[DFT (LDA)] Li2BaSrSb2 in P-3m1, (11-20) surface, 12.1 Å film: electron affinity = 2.8 eV
[DFT (LDA)] Ca-Ag-In compound Ca₂AgIn₅ in I4/mmm, No. 139, neutral calcium vacancy, 32-atom cell, from the pure elements (remark: doubtful: it includes the strain energy of another functional's geometry): defect formation energy = 2.4 eV
[SCAN+rVV10] B-V2O5 in C2/c, Rh substituting for V, 12.5% Rh: net spin moment of the cell = 2 μB, largest spin moment on one atom = 0.821 μB
[PBEsol+DMFT] BaTaRhO₆ (barium tantalum rhodium oxide) in P312, No. 149, chlorine dopant on an oxygen site, 16.7% Cl: largest lasting moment of a d shell in the paramagnet = 0.758 μB, largest instantaneous moment of a d shell = 1.391 μB
[DFT-r2SCAN] Zr-Ag-Al compound Zr₂AgAl in I4/mmm, No. 139, (100) surface, 8.6 Å film: density of states within about 0.2 eV of the Fermi level = 0.973 states/eV per atom
[MS-B86bl] W-Fe-Al compound WFe₂Al in P4/mmm, No. 123, (110) surface, 16.1 Å film: work function = 4.7 eV
[DFT-HSE06] Sc₂InAl₂N₅ (scandium indium aluminum nitride) in Imm2, No. 44, neutral antisite scandium on the aluminum sublattice (site 1 of 2), 50-atom cell: calculated widest gap near the Fermi level = 2.473 eV, calculated gap between filled and empty levels = 2.473 eV
[DFT-r2SCAN] Ru-Ni-Cu compound RuNi₂Cu in R3m, No. 160: density of states within about 0.2 eV of the Fermi level = 1.095 states/eV per atom, mean Fermi velocity = 3.209 10⁵ m/s, spin polarisation near the Fermi level = -23.94 %, largest spin moment on one atom = 0.723 μB
[r2SCAN+rVV10] Ge₂SeSn₂Te₃ in Cm, No. 8 (remark: doubtful: it includes the strain energy of another functional's geometry): energy of formation = -0.2 eV/atom
[DFT-PBEsol] K2NiF4-type Ba₂O₄Zr, scandium dopant on a barium site, 1 in 10: substitution energy = 1.4 eV
[vdW-DF-cx] lithiotantite (LiO₈Ta₃): volume = 11 Å³/atom; vs expt.: LiO8Ta3 (C2/c): volume 11.41 Å³/atom (diffraction)
[DFT-PBEsol] Au-Ag-In compound Au₃Ag₇In₂ in P3m1, No. 156, neutral indium vacancy (next to 6 Ag and 6 In), 48-atom cell: density of states within about 0.4 eV of the Fermi level = 0.300 states/eV per atom